DFT results

At the PET-OMAD-S (machine-learned potential) level, the Cu-Al compound Cu3Al (P21/m) shows an energy of formation of -0.11 eV/atom. Measurements on Cu3Al (phase not stated) find a formation enthalpy of -16.8 kcal/mol (298 K). At the rSCAN level, PbSi5Ge3C3 (Cm) (remark: doubtful: it includes the strain energy of another functional's geometry) shows an energy of formation of 0.37 eV/atom. According to GGA-PBEsol, Zn3STe2 (C222) has an energy of formation of -0.49 eV/atom. At the PET-OMat-S+D3(BJ) (machine-learned potential) level, tungsten molybdenum silicide (WMo2Si6) (C222) shows an energy of formation of -0.52 eV/atom. At the r²SCAN level, palladium monosilicide (PdSi) (P213) (remark: doubtful: it includes the strain energy of another functional's geometry) shows an energy of formation of -0.30 eV/atom. In experiments on PdSi (Pnma), the formation enthalpy is -54 kJ/mol. According to DFT-LDA, BiSbSTe2 (R3m) (remark: doubtful: it includes the strain energy of another functional's geometry) has an energy of formation of -0.21 eV/atom. At the GGA-PBEsol level, a two-dimensional crystal of tantalum palladium sulfide (Ta2PdS6) shows an energy of formation of -0.89 eV/atom. At the GGA-PBEsol level, ZnMgGeO4 (Imma) shows an energy of formation of -1.97 eV/atom. According to DFT-LDA, ruthenium cobalt silicide (RuCoSi2) (P21) (remark: doubtful: it includes the strain energy of another functional's geometry) has an energy of formation of -0.64 eV/atom. At the GGA-PBEsol level, gallium aluminum indium phosphide (Ga4AlIn3P8) (Pm) shows an energy of formation of -0.33 eV/atom. At the PET-OMAD-S (machine-learned potential) level, Pb4TeS3 (Pm-3m) shows an energy of formation of -0.44 eV/atom. According to r²SCAN, scandium niobate (ScNbO4) (Cmc21) has an energy of formation of -3.27 eV/atom. At the DFT-LDA level, Si8GeC5Sn2 (P3m1) (remark: doubtful: it includes the strain energy of another functional's geometry) shows an energy of formation of 0.58 eV/atom. According to optB88-vdW, VTi3CN (Imm2) (remark: doubtful: it includes the strain energy of another functional's geometry) has an energy of formation of -1.08 eV/atom. At the PBE+D3(BJ) level, TiAsCl (P3m1) shows an energy of formation of -0.92 eV/atom. At the PET-OMat-S (machine-learned potential) level, GeSb2Se2Te2 (R3m) (remark: doubtful: it includes the strain energy of another functional's geometry) shows an energy of formation of -0.15 eV/atom. At the PET-OMAD-S (machine-learned potential) level, mercury aluminum indium selenide (Hg2AlIn3Se8) (C2) shows an energy of formation of -0.49 eV/atom. According to GGA-PBEsol, Al6AsP5 (Cm) has an energy of formation of -0.55 eV/atom. At the GGA-PBEsol level, Sc2AlN3 (I4/mmm) shows an energy of formation of -1.74 eV/atom. At the GGA-PBEsol level, EuS (Fm-3m) shows an energy of formation of -2.27 eV/atom. In experiments on it, the formation enthalpy is -106.7 kcal/mol (298 K). At the rev-vdW-DF2 level, Mo4S3Te5 (Pm) shows an energy of formation of -0.52 eV/atom. According to GGA-PBEsol, B2 ruthenium aluminide (remark: doubtful: it includes the strain energy of another functional's geometry) has an energy of formation of -0.61 eV/atom. In the lab, it shows a formation enthalpy of -109 kJ/mol (calorimetry). At the MACE-MPA-0 (machine-learned potential) level, Al2In2PSb3 (Pmm2) shows an energy of formation of -0.18 eV/atom. At the r²SCAN+D3(BJ) level, In5P3Sb2 (Imm2) (remark: doubtful: it includes the strain energy of another functional's geometry) shows an energy of formation of -0.27 eV/atom. According to SevenNet-0+D3(BJ) (machine-learned potential), magnesium zirconium oxide (MgZr2O5) (Cmcm) has an energy of formation of -3.22 eV/atom. At the WC level, HgCd2Mg2Te2Se3 (P1) (remark: doubtful: it includes the strain energy of another functional's geometry) shows an energy of formation of -0.62 eV/atom. According to MACE-MPA-0 (machine-learned potential), Al5As3Sb2 (R3m) has an energy of formation of -0.32 eV/atom. According to MACE-MPA-0 (machine-learned potential), Si8Ge3C5 (I-4m2) has an energy of formation of 0.22 eV/atom. At the GGA-PBEsol level, NaLi3C2O6 (C2/m) shows an energy of formation of -1.82 eV/atom. At the MACE-MPA-0 (machine-learned potential) level, scandium tantalum oxide (Sc3TaO7) (C2221) shows an energy of formation of -3.43 eV/atom. According to GGA-PBEsol, a sheet of Sn2GeBi3Sb3Se12 has an energy of formation of -0.29 eV/atom. At the SevenNet-0 (machine-learned potential) level, YSc2N3 (P-3m1) shows an energy of formation of -1.85 eV/atom.